Simulation summary

r2SCAN meta-GGA run on Al4CoFe (space group I4_1/amd) finished: density = 4.89 g/cm³, energy above competing phases = 8 meV/atom, cohesive energy = 4.30 eV/atom, states at Fermi level = 0.17 per eV per atom
r2SCAN+rVV10 run on IrPdZn2S5 (space group Pm) finished: density = 5.95 g/cm³, energy above competing phases = 73 meV/atom, cohesive energy = 4.06 eV/atom, states at Fermi level = 0.07 per eV per atom
r2SCAN+rVV10 run on MoAl2Se4 (space group P-1) finished: density = 4.75 g/cm³, energy above competing phases = 75 meV/atom, cohesive energy = 4.27 eV/atom
r2SCAN meta-GGA run on MgLiCsH4 (space group P6_3mc) finished: formation energy = -0.35 eV/atom
GGA-PBEsol run on Sc2Co3Si (space group P63/mmc), (11-22) surface, no spin finished: work function = 3.95 eV
r2SCAN meta-GGA run on Fe3GaC (space group R-3m) finished: magnetic moment = 0.00 μB/atom
r2SCAN meta-GGA run on Pt8ReO32PS6 (space group P2) finished: volume = 13.9 Å³/atom
GGA-PBEsol run on Ti3CrCo4Si4 (space group Pm) finished: magnetic moment = 0.09 μB/atom
r2SCAN meta-GGA run on Mg3Sb2 (space group P-3m1), (0001) surface finished: surface energy = 0.41 J/m2
r2SCAN meta-GGA run on MgFe2O4 (magnesium ferrite) (space group R-3m) finished: magnetisation with spins free to turn = 0.00 T, net moment per magnetic atom with spins free to turn = 0.00 μB
r2SCAN+rVV10 run on K2SiC23NPF12 (space group P1) finished: volume = 11.7 Å³/atom
r2SCAN+U run on Ga2Fe4O9 (space group C2/m) finished: energy above competing phases = 30 meV/atom
HSE06 hybrid DFT run on α-PbO2-type germanium dioxide finished: calculated least direct gap = 4.07 eV, density = 6.37 g/cm³, energy above competing phases = 39 meV/atom [measured: GeO2 (amorphous): density = 3.667 g/cm³; GeO2 (rutile, P42/mnm): band gap = 4.6 eV (single crystal, spectroscopic ellipsometry)]
r2SCAN meta-GGA run on WPt3 (space group Pm-3m) finished: shear modulus = 113 GPa, Young's modulus = 299 GPa
r2SCAN meta-GGA run on OsRe4WC3 (space group P-6m2) finished: formation energy = -0.08 eV/atom
r2SCAN+rVV10 run on BiFe (space group P-1) finished: density = 9.24 g/cm³, energy above competing phases = 52 meV/atom, cohesive energy = 3.68 eV/atom, states at Fermi level = 0.47 per eV per atom
r2SCAN+rVV10 run on CuSO4·5H2O (space group P-1), (102) surface finished: surface energy = 0.31 J/m2
G0W0@r2SCAN run on Ga2SrGeSiO8 (space group P2_1/c), start: r²SCAN finished: least direct gap by G0W0 from r2SCAN = 6.69 eV, excess of the least direct gap over the band gap by G0W0 from r2SCAN = 0.00 eV
r2SCAN meta-GGA run on Fe4LuAs2 (space group P4_2/mnm) finished: volume = 14.8 Å³/atom
r2SCAN+rVV10 run on SrNbVO6 (space group P21/c) finished: calculated band gap = 3.41 eV
r2SCAN meta-GGA run on HfZr2N4 (space group Pnma) finished: density = 8.00 g/cm³, energy above competing phases = 4 meV/atom, cohesive energy = 7.10 eV/atom
r2SCAN+rVV10 run on alpha-magnesium bismuthide (space group P-3m1) finished: volume = 27.6 Å³/atom
r2SCAN meta-GGA run on RuInMg2O6 (space group R3) finished: formation energy = -2.02 eV/atom
r2SCAN+U run on CoAcO3 (space group C2/c) finished: formation energy = -2.55 eV/atom
r2SCAN meta-GGA run on NiAs-type SnCu finished: formation energy = 0.01 eV/atom
r2SCAN meta-GGA run on Pd8Si (space group Cmmm) finished: states at Fermi level = 0.878 per eV per atom
HSE06 hybrid DFT run on TaMnBa2O6 (space group I4/mmm) finished: magnetic moment = 0.00 μB/atom
r2SCAN+U run on CuLuO3 (space group R3c) finished: bulk modulus = 137 GPa
r2SCAN meta-GGA run on ZnSrS2 (space group P6_3mc) finished: density = 3.71 g/cm³, energy above competing phases = 214 meV/atom, cohesive energy = 3.80 eV/atom
r2SCAN meta-GGA run on Ag3InP2O8(112) surface (space group C2/m) finished: surface energy = 0.62 J/m2
r2SCAN meta-GGA run on Sn5Fe10Ta2Ti3 (space group I4/mmm) finished: largest atomic moment = 2.15 μB, magnetisation = 0.00 T, size of the spin polarisation at Fermi level = 0.00 %
r2SCAN meta-GGA run on FeInTeO6 (space group P-421m) finished: bulk modulus = 190 GPa